Compound & Space group & System & Theory & Remark & Average volume per atom [Å^3/atom] & lab value \\
\hline
YAg2Pb2 & I4/mmm & - & BLYP & doubtful: it relaxed to a cell whose proportions differ from the given one's by over 8% & 28.1 & - \\
S & No. 139 & P = 3 GPa & optPBE-vdW & - & 21.1 & S (Fddd) at ambient pressure: volume 25.32 Å³/atom (diffraction) \\
FeO & No. 194 & spin-parallel state & LDA+U & - & 10.8 & FeO (R-3m): volume 10.04 Å³/atom (12 K, diffraction) \\
TmMn2Sn2 & No. 139 & - & r²SCAN & doubtful & 23.0 & - \\
Ba2Ag2S2Se & No. 12 & - & MACE-MPA-0+D3(BJ) (machine-learned potential) & - & 28.1 & - \\
MnFeNi4Ga2 & No. 123 & +1% uniaxial strain parallel to [001] & r²SCAN & - & 11.8 & - \\
beta-TeO2 & - & -0.8% uniaxial strain parallel to [001] & rev-vdW-DF2 & - & 15.1 & unstrained TeO2 (Pbca): volume 15.36 Å³/atom (diffraction) \\
Rb2NbVS4 & No. 187 & - & SevenNet-0 (machine-learned potential) & - & 21.2 & - \\